We ran r2SCAN meta-GGA on CaCuOS in P63mc and found that its formation energy is -1.6 eV atom⁻¹. We ran DFT (PBEsol) on Fe$_8$Co$_4$SnGe$_3$ in No. 215 and found that its mean atomic volume is 12 Å³ per atom. When HgZnSe$_2$ in No. 8 (-0.75% strain applied along the [11$\bar{2}$0] axis) is calculated with PET-MAD-S 1.6 (machine-learned potential), the strain energy E$_s$ is 0.226 meV atom⁻¹ and the stress along the uniaxial loading direction (positive for tension) is -0.369 GPa. When Nb$_4$VCo$_5$ in No. 123 (with the lattice vectors of Nb$_4$VRh$_5$) is calculated with DFT (PBEsol), the near-Fermi-level density of states (DOS, window half-width ≈ 0.2 eV) is 1.216 states/eV per atom. When TaFePd$_4$ in No. 65 is calculated with v2-sregTM, the near-Fermi-level density of states (DOS, window half-width ≈ 0.4 eV) is 0.612 states/eV per atom and the maximum local spin moment is 2.395 Bohr magnetons. When wolframite nickel tungstate (P = 4 GPa) is calculated with PET-OMat-S (machine-learned potential), the mean atomic volume is 11 Å³ per atom. In experiments on NiWO4 (P2/c) at ambient pressure, the volume is 10.65 Å³/atom (diffraction). When NiRuF$_6$ in No. 149 (-1% strain applied along the [1$\bar{1}$00] axis) is calculated with HSE06 hybrid DFT, the net spin moment is 0.5 μB/atom. We ran DFT (PBEsol) on beta-tridymite silica in No. 194 and found that its mean atomic volume is 17 Å³ per atom. Experimentally, it has a volume of 15.23 Å³/atom (diffraction). We ran r2SCAN meta-GGA on ZnGa$_3$ in No. 123 and found that its near-Fermi-level density of states (DOS, window half-width ≈ 0.2 eV) is 0.370 states/eV per atom and its average Fermi velocity is 12.64 10⁵ m/s. When a sheet of WReSeS3 (+2% uniaxial strain along a shortest lattice vector) is calculated with r2SCAN meta-GGA (remark: doubtful), the workfunction is 4.1 eV. When As2Li3Lu in P-3m1 is calculated with HSE06 hybrid DFT, the Θ$_D$ (elastic) is 383.2 K. We ran DFT (PBEsol) on Sn$_3$Hg$_3$Se$_5$Te in No. 99 and found that its calculated band gap E$_g$ is 0.0 eV. When Pt$_3$Ni$_7$ in No. 38 is calculated with r2SCAN meta-GGA, the formation energy is -0.1 eV atom⁻¹. In experiments on Pt0.3Ni0.7 (alloy, Fm-3m), the formation enthalpy is -7.811 kJ/mol, or -0.08096 eV/atom (298 K, solid solution, from solid Pt and Ni). We ran r2SCAN meta-GGA on TaLi$_5$Zn$_4$ in No. 123 and found that its density is 5.208 g/cm^3, its average nearest-neighbor distance is 2.647 Å, its a is 2.647 Å, its lattice constant c is 21.72 Å and its average Li-site bond length (12 nearest neighbors) is 2.795 Å. When CdAuP in No. 194 is calculated with MACE-MPA-0 (machine-learned potential) (remark: without LO-TO splitting), the highest-frequency Γ mode without LO–TO splitting is 217 cm-1. When SrRh$_4$P$_3$ in No. 123 (applied [110]–[001] shear of +1.2%) is calculated with r2SCAN meta-GGA, the near-Fermi-level density of states (DOS, window half-width ≈ 0.2 eV) is 0.326 states/eV per atom, the strain energy E$_s$ is 0.294 meV atom⁻¹ and the shearing stress (τ) is 0.500 GPa. We ran HSE06 hybrid DFT on Ag$_3$SnF$_7$ in No. 160 and found that its threshold energy for strong absorption (10 per micrometer) is 4.403 eV, its reflectance at 589 nm is 6.373 %, its index of refraction at 589 nm is 1.675, its extinction coefficient at 589 nm is 0.000, its index of refraction at 193 nm is 1.631 and its extinction coefficient at 193 nm is 0.427. We ran r2SCAN+SOC on Cu4SnSiS6 in Cm (remark: doubtful: it includes the strain energy of another functional's geometry) and found that its formation energy is -0.5 eV atom⁻¹. When Hg$_4$AgCuAl$_2$ in No. 166 is calculated with PET-OMat-S (machine-learned potential) (remark: without LO-TO splitting), the highest-frequency Γ mode without LO–TO splitting is 157 cm-1. When YAuZn in No. 62 is calculated with DFT (PBEsol), the near-Fermi-level density of states (DOS, window half-width ≈ 0.4 eV) is 0.627 states/eV per atom, the modulus of rigidity (Hill average) is 21.41 GPa, the Hill-averaged Young's modulus is 59.89 GPa, the highest Γ-point phonon frequency of the simulation cell is 199.4 cm-1, the Poisson's ratio (Voigt–Reuss–Hill average) is 0.399 and the longitudinal acoustic velocity (polycrystalline average) is 3.588 km s⁻¹. When Fe$_3$Ir$_4$ in No. 139 is calculated with DFT (PBEsol) (remark: doubtful), the near-Fermi-level density of states (DOS, window half-width ≈ 0.2 eV) is 1.149 states/eV per atom. When Os$_2$BC$_3$ in No. 42 is calculated with r2SCAN meta-GGA, the mean atomic volume is 10 Å³ per atom. When tungsten phosphide in No. 194 is calculated with mBEEF, the near-Fermi-level density of states (DOS, window half-width ≈ 0.2 eV) is 0.688 states/eV per atom. We ran HLE17 on CO2 in Pbcn and found that its conduction-band effective mass is 0.84 m_0. When krypton in No. 225 (under biaxial strain of +2% in the (111) plane) is calculated with DD-RSH-CAM, the calculated band gap E$_g$ is 12.6 eV. In the lab, unstrained Kr (solid, Fm-3m) shows a band gap of 11.7 eV. When Zn3SSe2 in P3m1 is calculated with DFT (PBEsol), the conduction-band effective mass is 0.12 m_0. We ran GLLB-SC on CdZnTe$_2$ in No. 115 (+2% strain applied along the [110] axis) and found that its m$_h$* (harmonic average over directions) is 0.209 m_0. When RhNi$_3$ in No. 59 is calculated with r2SCAN meta-GGA, the incompressibility is 228 GPa. When SrMnSO$_6$ in No. 149 is calculated with r2SCAN meta-GGA, the incompressibility is 132 GPa. We ran DFT (PBEsol) on V2SiAs2S2 in P-6m2 and found that its near-Fermi-level density of states (DOS, window half-width ≈ 0.2 eV) is 0.602 states/eV per atom. We ran SevenNet-0 (machine-learned potential) on Cs$_2$TcFCl$_5$ in No. 107 and found that its mean atomic volume is 31 Å³ per atom. When an ultrathin sheet of chromium(III) oxychloride (uniaxial strain ε$_{yy}$ = +1%, y in-plane and ⊥ shortest lattice vector) is calculated with HSE06 hybrid DFT, the maximum local spin moment is 2.913 Bohr magnetons.